Simulation summary

According to PET-OMat-S (machine-learned potential), MnNi3Al2 (space group P4/mmm, #123) has a min. optical phonon freq. at Γ (imag. as negative) of 137.6 cm⁻¹.
According to DFT (PBEsol), chalcopyrite magnesium silicon nitride (+1% [110] uniaxial strain) has a min. optical phonon freq. at Γ (imag. as negative) of 285.7 cm⁻¹.
According to optB88-vdW, Pt3S2Se4 (space group C2/m, #12) ((001)-plane biaxial strain: -2.4%) (remark: doubtful: it relaxed to a cell whose proportions differ from the given one's by over 8%) has a min. optical phonon freq. at Γ (imag. as negative) of 82.87 cm⁻¹.
According to PBE+D4, delafossite copper indium oxide (space group R-3m, #166) has a min. optical phonon freq. at Γ (imag. as negative) of 120.2 cm⁻¹.
At the DFT (PBEsol) level, CuInSe2 (copper indium diselenide) (space group P-4m2, #115) (under 0.5 GPa pressure) (remark: doubtful) shows a min. optical phonon freq. at Γ (imag. as negative) of 35.57 cm⁻¹.
At the DFT (PBEsol) level, LaPd2Al3 (space group P6/mmm, #191) shows a min. optical phonon freq. at Γ (imag. as negative) of 112.9 cm⁻¹.
At the r2SCAN meta-GGA level, SrTiO3 (strontium titanate) (space group Amm2, #38) (-0.8% [100] uniaxial strain) shows a min. optical phonon freq. at Γ (imag. as negative) of 103.8 cm⁻¹, an ε_∞ (isotropic average) of 5.458 and an orientationally averaged refractive index in the long-wavelength limit of 2.336. Measurements on unstrained SrTiO3 (Pm-3m) find a refractive index of 2.4254 (at 560 nm, 293 K). Measurements on unstrained SrTiO3 (cubic perovskite, Pm-3m) find an electronic permittivity of 5.1 (single crystal, ellipsometry).
At the PET-OMat-S (machine-learned potential) level, GeInSbS4 (space group I-4m2) shows a min. optical phonon freq. at Γ (imag. as negative) of -140.0 cm⁻¹.